Within r2SCAN+rVV10, PbTiO3 (space group R3m) (remark: without LO-TO splitting) is found to have a highest optical phonon frequency at Γ of 581 cm⁻¹. Experimentally, PbTiO3 (tetragonal, P4mm) has a highest zone-centre phonon of 794 cm⁻¹ (single crystal, A1(LO3) mode, Raman). Within DFT (r2SCAN), silver tetracyanoborate (AgBC4N4) (space group P-43m, no. 215) (remark: without LO-TO splitting) is found to have a highest optical phonon frequency at Γ of 2321 cm⁻¹. Within DFT (r2SCAN), CsNa2Li2Cl5 (space group Amm2) (remark: without LO-TO splitting) is found to have a highest optical phonon frequency at Γ of 388 cm⁻¹. Within r2SCAN+rVV10, Li2ThP2 (space group P-3m1) (remark: without LO-TO splitting) is found to have a highest optical phonon frequency at Γ of 378 cm⁻¹. Within DFT (r2SCAN), lead(II) formate (Pb(HCO2)2) (space group P21212, no. 18) (remark: without LO-TO splitting) is found to have a highest optical phonon frequency at Γ of 2989 cm⁻¹. Within DFT (r2SCAN), potassium sodalite (Al3K4Si3O12Cl) (remark: without LO-TO splitting) is found to have a highest optical phonon frequency at Γ of 1113 cm⁻¹. Within DFT (r2SCAN), potassium tetraperoxovanadate (K3V(O2)4) (space group I-42m, no. 121) (remark: without LO-TO splitting) is found to have a highest optical phonon frequency at Γ of 965 cm⁻¹. Experiment gives it a highest zone-centre phonon of 888 cm⁻¹ (powder, room-temperature Raman). ZnCuCsS2 (space group I-4m2, no. 119) was studied in r2SCAN+rVV10 (remark: without LO-TO splitting), where its highest optical phonon frequency at Γ equals 295 cm⁻¹. TaBe4NaO7 (space group F-43m, no. 216) was studied in DFT (r2SCAN) (remark: without LO-TO splitting), where its highest optical phonon frequency at Γ equals 902 cm⁻¹. PdLi2F4 (space group P-1, no. 2) was studied in DFT (r2SCAN) (remark: without LO-TO splitting), where its highest optical phonon frequency at Γ equals 535 cm⁻¹. witherite (barium carbonate) was studied in DFT (r2SCAN) (remark: without LO-TO splitting), where its highest optical phonon frequency at Γ equals 1521 cm⁻¹. In the lab, it shows a highest zone-centre phonon of 1520 cm⁻¹ (unpolarised Raman). Within DFT (r2SCAN), La3Sb5O12 (space group I-43m) (remark: without LO-TO splitting) is found to have a highest optical phonon frequency at Γ of 676 cm⁻¹. silver antimony sulfide (AgSbS2) (space group Cmc21, no. 36) was studied in r2SCAN+rVV10 (remark: without LO-TO splitting), where its highest optical phonon frequency at Γ equals 314 cm⁻¹. BeB2Se4 (space group I-42m, no. 121) was studied in DFT (r2SCAN) (remark: without LO-TO splitting), where its highest optical phonon frequency at Γ equals 696 cm⁻¹. Na4Al3Si3O12Cl (space group P63) was studied in DFT (r2SCAN) (remark: without LO-TO splitting), where its highest optical phonon frequency at Γ equals 1134 cm⁻¹. AlInCaS4 (space group I-4, no. 82) was studied in DFT (r2SCAN) (remark: without LO-TO splitting), where its highest optical phonon frequency at Γ equals 447 cm⁻¹. vanadium dioxyfluoride (VO2F) (space group Pna21, no. 33) was studied in r2SCAN+rVV10 (remark: without LO-TO splitting), where its highest optical phonon frequency at Γ equals 1057 cm⁻¹. MoWO6 (space group Pc, no. 7) was studied in r2SCAN+rVV10 (remark: without LO-TO splitting), where its highest optical phonon frequency at Γ equals 1045 cm⁻¹. ZrVO7P (space group C2/m, no. 12) was studied in DFT (r2SCAN) (remark: without LO-TO splitting), where its highest optical phonon frequency at Γ equals 1190 cm⁻¹. I2O5 (space group Pbcn) was studied in r2SCAN+D4 (remark: without LO-TO splitting), where its highest optical phonon frequency at Γ equals 861 cm⁻¹. Experimentally, I2O5 (P21/c) has a highest zone-centre phonon of 834 cm⁻¹ (Raman spectroscopy). Cr2BiNaO8 (space group I-4m2, no. 119) was studied in DFT (r2SCAN) (remark: without LO-TO splitting), where its highest optical phonon frequency at Γ equals 928 cm⁻¹. Within DFT (r2SCAN), CdSr2O2Cl2 (space group C2/m, no. 12) (remark: without LO-TO splitting) is found to have a highest optical phonon frequency at Γ of 582 cm⁻¹. Within r2SCAN+rVV10, Re2Bi4O13 (space group P1, no. 1) (remark: without LO-TO splitting) is found to have a highest optical phonon frequency at Γ of 1042 cm⁻¹. FrV3O6(TeO3)2 (space group P63) was studied in DFT (r2SCAN) (remark: without LO-TO splitting), where its highest optical phonon frequency at Γ equals 962 cm⁻¹.